Computed values

Task: estimate the PBE result for Ni7As (space group Fm-3m).
Answer: average volume per atom 11 A^3/atom

Q: What does r²SCANh give for CsNaCu6S4 (space group P1)?
A: The average volume per atom is 18 A^3/atom.

Q: What does r2SCAN give for CsKSn2 (space group C2/c)?
A: The average volume per atom is 45 A^3/atom.

Q: What does r²SCAN+rVV10 give for alpha-Cs3Sb2Cl9 (space group P-3m1)?
A: The average volume per atom is 32 A^3/atom.
As measured, Cs3Sb2Cl9 (P321) has a volume of 33.68 Å³/atom (diffraction).

Q: What does r²SCAN+U give for Ba3Ni2NbO9 (space group Cm)?
A: The average volume per atom is 14 A^3/atom.

Q: What does r2SCAN give for NaBiHf2O6 (space group Pmc2_1)?
A: The average volume per atom is 13 A^3/atom.

Q: What does r²SCAN+rVV10 give for Ag2TiBr6 (space group C2)?
A: The average volume per atom is 28 A^3/atom.

Task: estimate the r²SCAN+rVV10 result for Rb3Sn2I9 (space group P3m1).
Answer: average volume per atom 43 A^3/atom

Task: estimate the r2SCAN result for CrMoO4 (space group I4_1md).
Answer: average volume per atom 11 A^3/atom

Q: What does r2SCAN give for KAuTe (space group Pmma)?
A: The average volume per atom is 36 A^3/atom.
In experiments on KAuTe (P63/mmc), the volume is 30.36 Å³/atom (diffraction).

Q: What does r2SCAN give for BaZr(BO3)2 (space group C2/c)?
A: The average volume per atom is 12 A^3/atom.
In the lab, BaZr(BO3)2 (R3c) shows a volume of 13.07 Å³/atom (diffraction).

Q: What does r2SCAN give for In3SiH3Te3 (space group Cm)?
A: The average volume per atom is 29 A^3/atom.

Task: estimate the r²SCAN+rVV10 result for NaCu4As2 (space group R-3m).
Answer: average volume per atom 16 A^3/atom

Q: What does r2SCAN give for YCr4P2 (space group P4_2/mnm)?
A: The average volume per atom is 15 A^3/atom.

Q: What does r2SCAN give for LuPdGe2 (space group Immm)?
A: The average volume per atom is 19 A^3/atom.

Q: What does r²SCAN+D4 give for Ir2TeBr5 (space group P-1)?
A: The average volume per atom is 26 A^3/atom.